DFT results

Calculations on CdPtO3 (Cmcm) with r2SCAN meta-GGA yield an average volume per atom of 11.3 A^3/atom.

Calculations on O8S3 (P1) with r2SCAN meta-GGA yield an average volume per atom of 15.8 A^3/atom.

Calculations on LuPdZn (P-62m) with r2SCAN meta-GGA yield an average volume per atom of 18.5 A^3/atom.

Calculations on Br2Cl2Th (C2/m) with r2SCAN+rVV10 yield an average volume per atom of 33.2 A^3/atom.

Calculations on HLiPd (P4mm) with r2SCAN meta-GGA yield an average volume per atom of 9.8 A^3/atom.

Calculations on KSb2 (C2/m) with r2SCAN+rVV10 yield an average volume per atom of 37.6 A^3/atom.

Calculations on CrO3Tl (Pnma) with r2SCAN meta-GGA yield an average volume per atom of 11.1 A^3/atom.

With rev-vdW-DF2, we obtain for potassium trifluorostannate(II) (KSnF3) (R3c) an average volume per atom of 19.4 A^3/atom. When KSnF3 (P-1) is measured, the volume is 19.00 Å³/atom (293 K, diffraction).

With r2SCAN+D4, we obtain for O7Te2W (Pmn2_1) an average volume per atom of 15.7 A^3/atom.

Calculations on Cl6HgPd (P4_2/m) (ISPIN = 1) with r2SCAN+rVV10 yield an average volume per atom of 23.3 A^3/atom.

With r2SCAN meta-GGA, we obtain for Hf2SbSc (I-4) an average volume per atom of 22.7 A^3/atom.

With GGA-PBEsol, we obtain for CoAl2 (Fm-3m) an average volume per atom of 14.7 A^3/atom.

With r2SCANh, we obtain for CrCuF6 (R-3) an average volume per atom of 11.0 A^3/atom.

With r2SCAN+rVV10, we obtain for LaTiN2 (R-3m) an average volume per atom of 12.9 A^3/atom.

With r2SCAN meta-GGA, we obtain for Cu2MgNa2Te3 (P6_3mc) an average volume per atom of 26.0 A^3/atom.

With r2SCAN+rVV10, we obtain for LiBaBi (Pnma) an average volume per atom of 32.0 A^3/atom.

With r2SCAN meta-GGA, we obtain for HfN3Zr2 (R-3m) an average volume per atom of 11.9 A^3/atom.

Calculations on NaO6Te2Y (P2_1/c) with r2SCAN meta-GGA yield an average volume per atom of 15.3 A^3/atom.

Calculations on HgPbY (P-62m) with r2SCAN meta-GGA yield an average volume per atom of 26.8 A^3/atom.

Calculations on BaPdSr (P2_13) with r2SCAN+rVV10 yield an average volume per atom of 38.0 A^3/atom.

Calculations on AlCaGa2 (I4_1/amd) with r2SCAN+rVV10 yield an average volume per atom of 20.4 A^3/atom.

Calculations on Al4Ba3Si (P6_3mc) with r2SCAN meta-GGA yield an average volume per atom of 28.1 A^3/atom.

With r2SCAN meta-GGA, we obtain for BiO3Zn (R-3) (ISPIN = 1) an average volume per atom of 13.8 A^3/atom.

Calculations on Li2O12RbRe3 (R-3) with r2SCAN meta-GGA yield an average volume per atom of 17.0 A^3/atom.